Simulation summary

Compound & Space group & System & Theory & Remark & Result & experimental value \\
\hline
Ti₃AuRh₂ & P4/mmm & - & HSE06 & doubtful; without LO-TO splitting & top zone-centre optical mode 315 1/cm & - \\
NiAlCu₂ & I4̄m2 & - & r2SCAN & - & ρ_calc 7.588 g cm⁻³; mean nearest-neighbour distance 2.526 angstrom; a-axis lattice constant 3.651 angstrom; unit-cell parameter c 6.985 angstrom; average nearest-neighbor distance at the 12-coordinate Al site 2.545 angstrom & - \\
Ti₄AuC₂S & P6̄m2 & - & r2SCAN & - & formation energy -1.11 eV/atom & - \\
Al₃BN₄ & P4̄3m & - & r2SCAN+D4 & - & static ε_r 9.6 & - \\
HfCo₂Ga & Fm3̄m & -3% uniaxial strain along [111] & HSE12 & doubtful & volume 14.6 Å^3/atom & - \\
Mg3Zn4Se7 & R3m & - & r2SCAN & - & frequency of the lowest Γ-point optical mode (negative values denote imaginary frequencies) 28.09 1/cm; average κ_L at room temperature 12.43 W/(m·K); κ_lat ⊥ c at room temperature 13.25 W/(m·K); phonon thermal conductivity along the c-axis at room temperature 10.79 W/(m·K); Tr(κ_L)/3 at room temperature with zero isotopic mass variance 13.19 W/(m·K) & - \\
full-Heusler YPd₂Sn & - & - & PBEsol & - & volume 18.7 Å^3/atom & volume = 18.96 Å³/atom (diffraction) \\
tetragonal silver gallium sulfide & - & -3% biaxial strain in the (110) plane & HSE06 & - & volume 21.1 Å^3/atom & unstrained AgGaS2 (I-42d): volume = 21.30 Å³/atom (diffraction) \\
TiNiCuAl & F4̄3m & +1% biaxial strain in the (001) plane, other dimensions held & EAM (force field) & - & energy relative to the unstrained structure 1.589 meV/atom; average in-plane stress (tensile positive) 1.651 GPa & - \\
Rb₂Au₂HfS₄ & C222 & - & HLE17 & - & calculated VBM–CBM gap 1.93 eV & - \\
In₃Ga₃AlSb₇ & R3m & - & r2SCAN & - & frequency of the lowest Γ-point optical mode (negative values denote imaginary frequencies) 23.44 1/cm; average κ_L at room temperature 12.50 W/(m·K); κ_lat ⊥ c at room temperature 13.89 W/(m·K); phonon thermal conductivity along the c-axis at room temperature 9.698 W/(m·K); Tr(κ_L)/3 at room temperature with zero isotopic mass variance 12.63 W/(m·K) & - \\
Zr4RhCu & Cmmm & - & MACE-MPA-0 (machine-learned potential) & - & Voigt–Reuss–Hill shear modulus 50.17 GPa; Young's modulus (Voigt–Reuss–Hill average) 134.3 GPa; Hill-averaged Poisson ratio 0.338; longitudinal sound velocity v_l (polycrystalline) 5.199 km/s; transverse acoustic velocity v_T in polycrystalline form 2.572 km/s; θ_D from the mean sound velocity 319.9 K & - \\
Nb₂Ta & C2/m & +0.5% uniaxial strain along [100] & r2SCAN & - & D(E) averaged from about 0.2 eV below to about 0.2 eV above E_F 1.394 states/eV per atom; mean magnitude of the group velocity on the Fermi surface 4.794 10⁵ m/s & - \\
ordered Zr₀.₅Ti₀.₅Si & Amm2 & - & r2SCAN+D3(BJ)+SOC & - & volume 16.0 Å^3/atom & - \\
SeTe₂ & P1 & +1% biaxial strain in the (001) plane & LDA & - & volume 29.4 Å^3/atom & - \\
SrSn₂Br₅Cl & Cm & - & AM05 & - & electron effective mass m* 0.85 m_0 & - \\
RbSbCl₃F & P1 & - & HSE06 & - & electron effective mass m* 1.26 m_0 & - \\
LiYSe₂ & I4₁/amd & - & r2SCANh & - & calculated VBM–CBM gap 2.55 eV & - \\
LaY₄Ag & P4/mmm & - & r2SCAN & - & volume 31.0 Å^3/atom & - \\
AgAlO2 & P63/mmc & - & PBEsol & - & formation energy -2.02 eV/atom & - \\
SrAg₂Cu & R3m & - & r2SCAN & - & in-plane ρλ product 13.10 10⁻¹⁶ Ω m²; out-of-plane (c-axis) ρλ product 21.94 10⁻¹⁶ Ω m² & - \\
ordered In₀.₄Al₀.₆As & I4̄m2 & at 2 GPa & HSE06 & - & volume 24.3 Å^3/atom & - \\
TiMoN2 & Amm2 & - & r2SCAN+D3(BJ)+SOC & - & formation energy -1.28 eV/atom & - \\
K2ZnO2 & I4/mmm & - & LDA & - & elastic stiffness coefficient c13 36.20 GPa; elastic stiffness coefficient c33 133.6 GPa; elastic stiffness coefficient c44 8.32 GPa; Hill-averaged Poisson ratio 0.349; longitudinal sound velocity v_l (polycrystalline) 4.720 km/s; transverse acoustic velocity v_T in polycrystalline form 2.272 km/s & - \\